{"formula": "HfSiO4", "sg": "Cmmm", "case": "at 4.5 GPa", "xc": "MACE-MPA-0 (machine-learned potential)", "cell volume per atom [Å^3/atom]": 10, "experimental value": "HfSiO4 (I41/amd) at ambient pressure: volume 10.73 Å³/atom (diffraction)"}
{"formula": "ZrTa5C6", "sg": "P2/m", "case": "-3% biaxial strain in the (001) plane", "xc": "DFT-PBEsol", "D(E) averaged from about 0.4 eV below to about 0.4 eV above E_F [states/eV per atom]": 0.309, "energy difference ΔE with respect to the unstrained lattice [meV atom⁻¹]": 42.47, "⟨σ_∥⟩ (tension positive) [GPa]": -21.10}